Calculated properties

DFT-r2SCAN predicts that Zr2Co2Li (Immm, #71) (-3% uniaxial strain along [010], other dimensions held) has a calculated VBM–CBM gap of 0.00 eV.
DFT-HSE06 predicts that Hf2ZrN2 (R3m) has a calculated VBM–CBM gap of 0.00 eV.
DFT-HSE06 predicts that Al2O3 (Pnma) has a calculated VBM–CBM gap of 5.29 eV. Experimentally, Al2O3 (R-3c) has a band gap of 8.8 eV.
SCAN+rVV10 gives WIr2 (C2/m, #12) a calculated VBM–CBM gap of 0.00 eV.